Simulation summary

Task: estimate the DFT (PBEsol) result for Rh(111) with a 0.25 ML iodine adlayer (remark: the added element's arrangement is assumed).
Answer: workfunction 4.19 eV

Task: estimate the rev-vdW-DF2 result for the (130) surface of ScSi (Cmcm) (outer planes as cut: Sc/Si/Si/Sc at depths of 0.0/0.4/1.7/2.1 Å, axes: 4.0 × 9.9 × 3.7 Å) (remark: not checked against measurements).
Answer: workfunction 3.45 eV

Q: What does RPBE give for Cu(100) with 25% of its top-layer atoms replaced by Sn (remark: the added element's arrangement is assumed)?
A: The workfunction is 4.26 eV.

Q: What does DFT (r2SCAN) give for the (111) surface of Mo (Im-3m) (15.5 Å slab, relaxed in the 1×1 cell, cut between atomic planes 0.91 Å apart)?
A: The workfunction is 4.03 eV.
Experiment gives the (111) surface of Mo (Im-3m) a work function of 4.3 eV (single crystal, (111) face, thermionic emission).

Q: What does DFT (PBEsol) give for a (40-43)-oriented Ru surface (P6_3/mmc, No. 194) (unreconstructed, terrace ending in a close pair of planes, vicinal to (10-11), second lowest-energy edge termination in PBEsol, whose least coordinated atom is Ru with 6 neighbours) (remark: not checked against measurements)?
A: The workfunction is 4.82 eV.
When Ru (hexagonal close packed, P63/mmc) is measured, the work function is 4.71 eV.

Task: estimate the optB88-vdW//rev-vdW-DF2 result for a (11-20)-oriented Ni2Al3 surface (P-3m1, No. 164) (axes: 4.0 × 4.0 × 4.9 Å) (remark: not checked against measurements).
Answer: workfunction 4.86 eV

Q: What does optB88-vdW//rev-vdW-DF2 give for the (201) surface of TiSi (Pnma) (outer planes as cut: TiSi/Ti/Ti/TiSi at depths of 0.0/0.6/0.7/1.3 Å, axes: 6.5 × 3.6 × 5.0 Å) (remark: not checked against measurements)?
A: The workfunction is 4.19 eV.

Q: What does RPBE//rev-vdW-DF2 give for a (001)-oriented Rh2Si surface (Pnma, No. 62) (outer planes as cut: Rh/Si/Rh/Rh at depths of 0.0/0.3/0.9/1.7 Å, axes: 5.5 × 3.9 × 7.4 Å) (remark: not checked against measurements)?
A: The workfunction is 4.58 eV.

Q: What does r2SCAN+rVV10//rev-vdW-DF2 give for a (310)-oriented NiSi2 surface (Fm-3m, No. 225) (remark: not checked against measurements)?
A: The workfunction is 4.87 eV.
As measured, NiSi2 (Fm-3m) has a work function of 5.03 eV.

Task: estimate the RPBE//rev-vdW-DF2 result for the (100) surface of CuAl2 (I4/mcm) (outer planes as cut: Cu2/Al2/Al2/Cu2 at depths of 0.0/1.0/2.1/3.0 Å, axes: 6.0 × 6.0 × 4.9 Å) (remark: not checked against measurements).
Answer: workfunction 4.18 eV

Task: estimate the DFT (r2SCAN) result for a (111)-oriented NaCl surface (Fm-3m, No. 225) (16.2 Å slab, relaxed in the 1×1 cell, cut between atomic planes 1.62 Å apart, with Na outermost on one side and Cl on the other) (remark: may depend on the slab's thickness).
Answer: workfunction (on the side cut with Na outermost) 3.39 eV and workfunction (on the side cut with Cl outermost) 8.85 eV

Task: estimate the rev-vdW-DF2 result for a (001)-oriented MoSi2 surface (I4/mmm, No. 139) (outer planes as cut: Si/Mo/Si/Si at depths of 0.0/1.3/2.6/3.9 Å, axes: 3.2 × 3.2 × 7.9 Å) (remark: not checked against measurements).
Answer: workfunction 4.65 eV
As measured, MoSi2 (I4/mmm) has a work function of 4.73 eV.

Task: estimate the r2SCAN+rVV10 result for Ir(111) with 25% of its top-layer atoms replaced by Pd (remark: the added element's arrangement is assumed).
Answer: workfunction 5.50 eV

Q: What does optB88-vdW//rev-vdW-DF2 give for a (102)-oriented Ni2Si surface (Pnma, No. 62) (outer planes as cut: Ni/Ni2/Ni/Ni at depths of 0.0/0.5/0.7/0.8 Å, axes: 5.0 × 3.7 × 7.0 Å) (remark: not checked against measurements)?
A: The workfunction is 4.88 eV.
Experiment gives Ni2Si (Pnma) a work function of 4.94 eV.

Task: estimate the DFT (PBEsol) result for a (501)-oriented TiN surface (Fm-3m, No. 225) (unreconstructed, vicinal to (100)) (remark: not checked against measurements).
Answer: workfunction 2.99 eV
As measured, TiN (Fm-3m) has a work function of 4.5 eV (approximate value).

Q: What does optB88-vdW//rev-vdW-DF2 give for the (10-11) surface of NbSi2 (P6422) (outer planes as cut: Si/Si/Si/NbSi at depths of 0.0/0.1/0.7/1.2 Å) (remark: not checked against measurements)?
A: The workfunction is 5.11 eV.
Measurements on NbSi2 (P6222) find a work function of 4.2 eV.

Task: estimate the r2SCAN+rVV10 on rescaled PBEsol geometries result for the (2 -1 1) face of RuAl (Pm-3m, No. 221) (unreconstructed, vicinal to Al-ended (100), lowest-energy edge termination in PBEsol at midway chemical potentials, whose least coordinated atom is Al with 6 neighbours, stoichiometric) (remark: not checked against measurements).
Answer: workfunction 4.40 eV

Q: What does RPBE give for Au(111) under 1.5% of biaxial tension?
A: The workfunction is 4.91 eV.

Q: What does r2SCAN+rVV10//rev-vdW-DF2 give for the (102) surface of RhSi (Pnma) (outer planes as cut: Rh/Si/RhSi/Si at depths of 0.0/0.6/0.9/1.3 Å, axes: 5.6 × 3.1 × 6.4 Å) (remark: not checked against measurements)?
A: The workfunction is 4.85 eV.

Task: estimate the DFT (PBEsol) result for a (112)-oriented Al3Sc surface (L12 structure, unreconstructed, vicinal to (111), second lowest-energy edge termination in PBEsol at midway chemical potentials, whose least coordinated atom is Al with 7 neighbours, with 0.33 fewer Sc atoms per period than the crystal and its terraces would have) (remark: not checked against measurements).
Answer: workfunction 4.14 eV

Q: What does rev-vdW-DF2 give for a (201)-oriented NiSi surface (Pnma, No. 62) (outer planes as cut: Ni/Si/Si/Ni at depths of 0.0/0.4/0.6/1.0 Å, axes: 5.2 × 3.4 × 5.6 Å) (remark: not checked against measurements)?
A: The workfunction is 4.94 eV.
When NiSi (Pnma) is measured, the work function is 4.84 eV.

Q: What does RPBE//rev-vdW-DF2 give for a (310)-oriented CuAl surface (C2/m, No. 12) (outer planes as cut: Cu/Cu/Al/Al at depths of 0.0/0.3/0.6/0.7 Å, axes: 12.1 × 4.1 × 6.9 Å) (remark: not checked against measurements)?
A: The workfunction is 4.30 eV.

Task: estimate the LDA on rescaled PBEsol geometries result for the (9 9 -2) face of W (Im-3m, No. 229) (unreconstructed, vicinal to (110)) (remark: not checked against measurements).
Answer: workfunction 4.86 eV

Q: What does RPBE//rev-vdW-DF2 give for the (112) surface of ZrAl3 (I4/mmm) (outer planes as cut: AlZr/Al2/AlZr/Al2 at depths of 0.0/0.7/1.3/2.0 Å, axes: 4.0 × 4.0 × 17.3 Å) (remark: not checked against measurements)?
A: The workfunction is 3.89 eV.
Experiment gives ZrAl3 (phase not stated) a work function of 3.31 eV (1400 K, approximate).

Task: estimate the optB88-vdW//rev-vdW-DF2 result for the (10-12) surface of WAl5 (P6322) (outer planes as cut: Al2/Al2/Al2/AlW at depths of 0.0/0.5/1.0/1.5 Å) (remark: not checked against measurements).
Answer: workfunction 4.66 eV

Q: What does r2SCAN+rVV10//rev-vdW-DF2 give for the (011) surface of IrSi (Pnma) (outer planes as cut: Ir2/Si2/Si2/Ir2 at depths of 0.0/0.8/1.9/2.7 Å, axes: 5.6 × 3.3 × 6.3 Å) (remark: not checked against measurements)?
A: The workfunction is 4.76 eV.
In experiments on IrSi (Pnma), the work function is 5.08 eV (photoemission in UHV).

Q: What does optB88-vdW//rev-vdW-DF2 give for a (213)-oriented Al3Ti surface (I4/mmm, No. 139) (outer planes as cut: Al/Al/Ti/Al at depths of 0.0/0.4/0.7/1.1 Å, axes: 3.8 × 3.8 × 8.6 Å) (remark: not checked against measurements)?
A: The workfunction is 4.16 eV.

Task: estimate the optB88-vdW//rev-vdW-DF2 result for a (113)-oriented TiSi2 surface (Fddd, No. 70) (outer planes as cut: Ti/Si/Si/Si at depths of 0.0/0.2/0.8/1.0 Å, axes: 4.8 × 8.3 × 8.5 Å) (remark: not checked against measurements).
Answer: workfunction 3.93 eV
In experiments on TiSi2 (Fddd), the work function is 4 eV.

Task: estimate the RPBE//rev-vdW-DF2 result for the (111) surface of HfSi (Pnma) (outer planes as cut: Si/Hf/Si/Si at depths of 0.0/0.1/0.8/1.2 Å, axes: 6.9 × 3.8 × 5.2 Å) (remark: not checked against measurements).
Answer: workfunction 4.02 eV

Task: estimate the DFT (r2SCAN) result for cleavage along a (111) plane doped with Bi at Al sites in Al (Fm-3m, No. 225) (3.63 Bi per nm² or 1 per 4 primitive cells of the plane, neutral cell, cut between atomic planes 2.30 Å apart, with Bi on the relaxed surface after cleaving).
Answer: workfunction (of the face with Bi) 4.14 eV

Task: estimate the RPBE//rev-vdW-DF2 result for a (001)-oriented VAl3 surface (I4/mmm, No. 139) (outer planes as cut: AlV/Al2/AlV/Al2 at depths of 0.0/2.1/4.1/6.2 Å, axes: 3.8 × 3.8 × 8.3 Å) (remark: not checked against measurements).
Answer: workfunction 4.30 eV

Task: estimate the r2SCAN+rVV10 on rescaled PBEsol geometries result for the (110) surface of Ta (Im-3m) (unreconstructed) (remark: not checked against measurements).
Answer: workfunction 4.96 eV
In experiments on it, the work function is 4.95 eV (bcc, single crystal, (110) face).